Calculated properties

formula & space group & system & functional & remark & result & experimental value \\
\hline
MgInGaO4 & Imma & - & DFT-HSE06 & - & theoretical largest energy gap near the Fermi level 3.651 eV; theoretical energy gap between occupied and unoccupied states 3.651 eV & - \\
Rb2Pt3Se4 & Fmmm & Cl_Se, x_Cl = 25% & LMBJ & - & theoretical largest energy gap near the Fermi level 0.578 eV; theoretical energy gap between occupied and unoccupied states 0.000 eV & - \\
indium monosulfide (InS) & Pnnm & - & DFT-HSE06 & - & theoretical largest energy gap near the Fermi level 2.528 eV; theoretical energy gap between occupied and unoccupied states 2.528 eV & band gap = 1.9 eV (single crystal, 300 K, optical measurements) \\
TiV2MoO10 & P4 & - & HLE17 & - & theoretical largest energy gap near the Fermi level 1.388 eV; theoretical energy gap between occupied and unoccupied states 1.388 eV & - \\
K2NiF4-type Ca2SiO4 & I4/mmm & - & DSH & - & theoretical largest energy gap near the Fermi level 8.018 eV; theoretical energy gap between occupied and unoccupied states 8.018 eV & - \\
InAlB4N6 & P3m1 & Si substituting for In, 1 in 4 & DFT-HSE06 & - & theoretical largest energy gap near the Fermi level 1.362 eV; theoretical energy gap between occupied and unoccupied states 1.362 eV; total spin magnetic moment of the cell 1 μ_B; largest on-site spin moment 0.244 μ_B & - \\
TlBi2Cl7 & P-1 & - & DFT-HSE06 & - & theoretical largest energy gap near the Fermi level 4.343 eV; theoretical energy gap between occupied and unoccupied states 4.343 eV & - \\
Ga4TeSe3 & P63mc & - & HSE06+D3(BJ) & - & theoretical largest energy gap near the Fermi level 1.440 eV; theoretical energy gap between occupied and unoccupied states 1.440 eV & - \\
ScIn2AlN4 & Amm2 & Hf_Sc, on 1 of 4 sublattice sites & TPSS & - & theoretical largest energy gap near the Fermi level 1.141 eV; theoretical energy gap between occupied and unoccupied states 0.000 eV & - \\
RbKAuSb & P21/m & Ba_Rb, on 1 of 8 sublattice sites & DFT-HSE06 & - & theoretical largest energy gap near the Fermi level 1.334 eV; theoretical energy gap between occupied and unoccupied states 0.000 eV & - \\
Ga2Se2Te & I41md & Hf substituting for Ga, 1 in 12 & SCAN+rVV10 & - & theoretical largest energy gap near the Fermi level 1.490 eV; theoretical energy gap between occupied and unoccupied states 0.000 eV & - \\
ilmenite-type LiNbO3 & R-3 & - & DD-PBE0 & - & theoretical largest energy gap near the Fermi level 6.331 eV; theoretical energy gap between occupied and unoccupied states 6.331 eV & LiNbO3 (R3c): optical gap = 3.8 eV (single crystal, onset of fundamental absorption, approximate) \\
CsRbAuP & P21/m & neutral H interstitial, 32-atom cell & DD-r2SCANH & - & theoretical largest energy gap near the Fermi level 1.013 eV; largest on-site spin moment 0.038 μ_B & - \\
hafnium titanate (HfTiO4) & Pnc2 & Pd_Ti, on 1 of 4 sublattice sites & HSE12 & - & theoretical largest energy gap near the Fermi level 3.443 eV; theoretical energy gap between occupied and unoccupied states 3.443 eV & HfTiO4 (orthorhombic, Pbcn): optical gap = 3.42 eV (nanostructure, nanocrystalline sputtered film, allowed indirect transition, optical transmission) \\
CrGaF4 & C2/c & Si_Ga, on 1 of 6 sublattice sites & DFT-PBEsol & - & theoretical largest energy gap near the Fermi level 0.658 eV; theoretical energy gap between occupied and unoccupied states 0.000 eV & - \\
Cu2SiTe3 & Cc & - & PBE0-1/3 & - & theoretical largest energy gap near the Fermi level 1.914 eV; theoretical energy gap between occupied and unoccupied states 1.914 eV & - \\
Li3LaAt6 & C2 & neutral La_Li (site 2 of 3), 30-site supercell & DFT-HSE06 & - & theoretical largest energy gap near the Fermi level 2.209 eV; theoretical energy gap between occupied and unoccupied states 0.302 eV; total spin magnetic moment of the cell 2 μ_B; largest on-site spin moment 0.559 μ_B & - \\
copper metasilicate (CuSiO3) & Pmma & Li_Si, x_Li = 12.5% & HSE06+D3(BJ) & not the ground state & theoretical largest energy gap near the Fermi level 1.190 eV; total spin magnetic moment of the cell 5 μ_B; largest on-site spin moment 0.762 μ_B & undoped CuSiO3 (dehydrated dioptase, R-3): band gap = 3.52 eV (powder, 300 K, UV-VIS reflectance) \\
Ba3W2O9 & R-3m & Sr_Ba (site 1 of 2), on 1 of 12 sublattice sites & DD-r2SCANH & - & theoretical largest energy gap near the Fermi level 5.032 eV; theoretical energy gap between occupied and unoccupied states 5.032 eV & - \\
Cd5HgSe6 & Cm & Zn_Cd (site 4 of 5), on 1 of 15 sublattice sites & r2SCAN+D4 & - & theoretical largest energy gap near the Fermi level 0.798 eV; theoretical energy gap between occupied and unoccupied states 0.798 eV & - \\
Mg4CdTe5 & R3m & - & r2SCAN+D3(BJ) & - & theoretical largest energy gap near the Fermi level 2.228 eV; theoretical energy gap between occupied and unoccupied states 2.228 eV & - \\
Mg3CdZn4O8 & P3m1 & neutral Zn-on-Mg antisite (site 2 of 3), 48-atom cell & DFT-PBEsol & - & theoretical largest energy gap near the Fermi level 0.625 eV; theoretical energy gap between occupied and unoccupied states 0.625 eV & - \\
germanium carbide (GeC) & P-6m2 & Ga_Ge (3-fold site), on 1 of 16 sublattice sites & DFT-r2SCAN & - & theoretical largest energy gap near the Fermi level 0.911 eV; theoretical energy gap between occupied and unoccupied states 0.000 eV & - \\
gurimite (barium orthovanadate) & - & Rh_V, on 1 of 4 sublattice sites & HISS & - & theoretical largest energy gap near the Fermi level 3.472 eV; theoretical energy gap between occupied and unoccupied states 3.472 eV & undoped Ba3V2O8 (R-3m): band gap = 3.8 eV (powder, diffuse reflectance) \\